DFT results

compound  symmetry  method  ΔE_f [eV/atom]  observed
V4O7  P-1  r²SCAN+D4  -2.7  formation enthalpy -2657 kJ/mol (298 K)
NaAl11O17 (sodium beta-alumina)  P6_3/mmc, No. 194  r²SCAN+D3  -3.3  -
ZnBr2 (zinc bromide)  I4_1/acd, No. 142  PET-MAD (a learned potential that was trained on r²SCAN), at its own relaxed structure and not DFT's  -1.1  formation enthalpy -328.65 kJ/mol (298.15 K)
downeyite (selenium dioxide)  -  MACE-MPA-0 (a learned potential that was trained on PBE), at its own relaxed structure and not DFT's  -0.6  formation enthalpy -230 kJ/mol (298 K)
cubic Laves phase GdFe2  -  PBE  -0.1  formation enthalpy -35 kJ/mol (at 298 K, by solution calorimetry)
CrB-type yttrium monosilicide  Cmcm, No. 63  optB86b-vdW  -0.9  formation enthalpy -135 kJ/mol (298 K)
B2 LuIr  Pm-3m  PBEsol  -0.9  formation enthalpy -171 kJ/mol (298 K, high temperature calorimetry)
cotunnite-type lead bromide  Pnma, No. 62  OFR2  -1.0  formation enthalpy -66.2 kcal/mol (PbCl2 type, 298 K)
AlCl3 (aluminum chloride)  C2/m, No. 12  PET-MAD (a learned potential that was trained on r²SCAN), at its own relaxed structure and not DFT's  -1.8  formation enthalpy -705.5 kJ/mol (298 K, Kubaschewski thermochemical tables)
delta-cesium lead iodide  Pnma, No. 62  r²SCAN+D4  -1.2  formation enthalpy -538.9 kJ/mol (solution calorimetry in DMSO)
LaCuOTe (lanthanum copper oxytelluride)  P4/nmm, No. 129  r²SCAN0  -2.2  -
tetragonal bismuth oxychloride  -  rVV10  -1.5  formation enthalpy -366.9 kJ/mol (tetragonal, 298 K)
cubic barium zirconate  Pm-3m, No. 221  r²SCAN+rVV10  -3.7  formation enthalpy -1780 kJ/mol, or -3.689 eV/atom (298 K, Barin's thermochemical tables)
monoclinic TaNi3  -  PBE  -0.4  -
RbCu2VS4  Ama2, No. 40  BLYP  -0.9  -
beta-iron selenide  P4/nmm, No. 129  r2SCAN  -0.4  formation enthalpy -75.3 kJ/mol (298 K)